{"compound": "Al2Te3", "space_group": "Cc, No. 9", "method": "r2SCAN+rVV10", "bulk modulus [GPa]": 31}
{"compound": "Zr2AlN MAX phase", "system": "interstitial Be atom (Be_i)", "method": "DFT-r2SCAN", "binding energy of one added Be atom [eV]": 0.33, "volume that one added Be atom takes up [Å³]": 1.7, "change of the cell's net moment with one Be atom added [μB]": 0.00}
{"compound": "HgCd3Te4", "space_group": "P-43m, No. 215", "method": "DFT-r2SCAN", "electronic permittivity by r2SCAN": 8.77}
{"compound": "CuCdAlS3", "space_group": "Cm, No. 8", "method": "DFT-HSE06", "calculated least direct gap [eV]": 1.94, "calculated band gap with spin-orbit coupling [eV]": 1.92, "density [g/cm³]": 3.99, "energy above competing phases [meV/atom]": 30}
{"compound": "AgMg2InS4", "space_group": "Pmn2_1, No. 31", "method": "a hybrid's calculation of manganese's light (HSE06 ΔSCF on r2SCAN+U's structure, scaled to measurement)", "energy of Mn²⁺'s emission [eV]": 2.121}
{"compound": "Ag2WS4", "space_group": "I-42m, No. 121", "method": "r2SCAN+rVV10", "net magnetic moment [μB/atom]": 0.00}
{"compound": "Y2Rh3Sn5", "space_group": "Cmc21", "method": "DFT-PBEsol", "bulk modulus [GPa]": 114}
{"compound": "Ag5GeO4", "space_group": "P2_1/c, No. 14", "method": "DFT-HSE06", "net magnetic moment [μB/atom]": 0.00}
{"compound": "SrPbO2", "space_group": "P21/m", "method": "the Bethe-Salpeter equation (on r2SCAN's bands)", "binding energy of the lowest singlet exciton by the Bethe-Salpeter equation [eV]": 0.435, "height of the first bright exciton above the lowest singlet [meV]": 0.000, "separation of the lowest singlet from the first that isn't dark [meV]": 0.000, "total oscillator strength of the first bright exciton [per nm³]": 0.80, "best-polarised oscillator strength of the first bright exciton [per nm³]": 2.4, "height of the lowest singlet exciton above the lowest triplet [meV]": 307.7}
{"compound": "antifluorite Li2Se", "space_group": "Fm-3m, No. 225", "observed": "volume = 18.05 Å³/atom (diffraction)", "method": "DFT-r2SCAN", "volume [Å³/atom]": 17.9}
{"compound": "KNaSmTaO5", "space_group": "P4/nmm, No. 129", "method": "DFT-r2SCAN", "remark": "4f moments left out", "net magnetic moment [μB/atom]": 0.00}
{"compound": "Mg3Rh2Cd3(10-14)", "space_group": "R3m, No. 160", "method": "DFT-r2SCAN", "surface energy [J/m2]": 0.93}
{"compound": "CaRh6As4(10-11)", "space_group": "P-6m2, No. 187", "method": "DFT-r2SCAN", "surface energy [J/m2]": 1.32}
{"compound": "Pb2SbI", "space_group": "R-3m, No. 166", "system": "interstitial Co atom (Co_i)", "method": "a hydrogen-like model (on r2SCAN+rVV10's band mass)", "remark": "a hydrogen-like estimate", "defect's acceptor level, above the valence-band top [eV]": 0.00, "defect's deepest level, from the nearer band edge [eV]": 0.00}
{"compound": "HfReSi", "space_group": "P-62m", "method": "DFT-r2SCAN", "net magnetic moment [μB/atom]": 0.00}
{"compound": "Y3Cu4Sn4", "space_group": "Immm", "method": "r2SCAN+rVV10", "elongation of the equilibrium shape": 1.06, "flatness of the equilibrium shape": 1.182, "share of the equilibrium shape on its main form of face [%]": 32, "mean surface energy of the equilibrium shape [J/m²]": 1.31, "formation energy of a 5 nm particle [eV per atom]": -0.383, "sphericity of the equilibrium shape": 0.95}
{"compound": "Be7Sn8GeAs16", "space_group": "I-4", "method": "r2SCANh", "net magnetic moment [μB/atom]": 0.00}
{"compound": "ZrV2Se4", "space_group": "Cm, No. 8", "method": "DFT-r2SCAN", "bulk modulus [GPa]": 65}
{"compound": "Sc2Ni6Ge", "space_group": "C2/m", "system": "(201) surface, no spin", "method": "DFT-r2SCAN", "work function [eV]": 4.22}
{"compound": "LaCuZnP2", "space_group": "P3m1, No. 156", "method": "DFT-r2SCAN", "volume [Å³/atom]": 19.3}
{"compound": "BaMg6Zn2", "space_group": "P4/mmm", "method": "DFT-r2SCAN", "bulk modulus [GPa]": 37}
{"compound": "HoIn(221)", "space_group": "Pm-3m, No. 221", "method": "DFT-r2SCAN", "surface energy [J/m2]": 1.06}
{"compound": "beta-Ga2O3", "space_group": "C2/m, No. 12", "system": "Pd replacing Ga (PdGa)", "method": "r2SCAN, against HSE06's band edges", "defect's donor level, below the conduction-band bottom [eV]": 1.55, "defect's acceptor level, above the valence-band top [eV]": 3.86, "defect's deepest level, from the nearer band edge [eV]": 1.55, "peak of the defect's emission [eV]": 1.58, "defect's classical barrier to capture [eV]": 0.59}
{"compound": "CaIrGe3(100)", "space_group": "I4mm, No. 107", "method": "DFT-r2SCAN", "adsorption energy of H by r2SCAN [eV]": -0.47}
{"compound": "MgMo2O7", "space_group": "P21/c", "method": "an optimally tuned hybrid with spin-orbit coupling", "calculated band gap [eV]": 6.52}
{"compound": "MgIn2GeO6", "space_group": "R3", "method": "DFT-r2SCAN", "net magnetic moment [μB/atom]": 0.00}
{"compound": "RhCd2(100)", "space_group": "P4/mmm, No. 123", "method": "RPA, on RPBE's structures", "remark": "relaxed again to a volume 9% larger than its try's", "adsorption energy of OH in the RPA [eV]": -0.35}
{"compound": "ZnAlAsSe", "space_group": "Pmn21", "system": "(010) surface", "method": "DFT-r2SCAN", "ionization energy [eV]": 5.45}
{"compound": "CdSiAsP", "space_group": "I2_12_12_1, No. 24", "method": "r2SCAN+rVV10", "bulk modulus [GPa]": 78}
{"compound": "YIr2Si2(103)", "space_group": "I4/mmm, No. 139", "method": "DFT-r2SCAN", "work function [eV]": 4.33}
{"compound": "CrVMoO7(10-1)", "space_group": "P-1, No. 2", "system": "on: anion", "method": "r2SCAN+U", "adsorption energy of H on an anion [eV]": -0.48}
{"compound": "CrCd4Zn3Sn8Sb16", "space_group": "I-4, No. 82", "method": "r2SCAN+rVV10", "formation energy [eV/atom]": -0.03}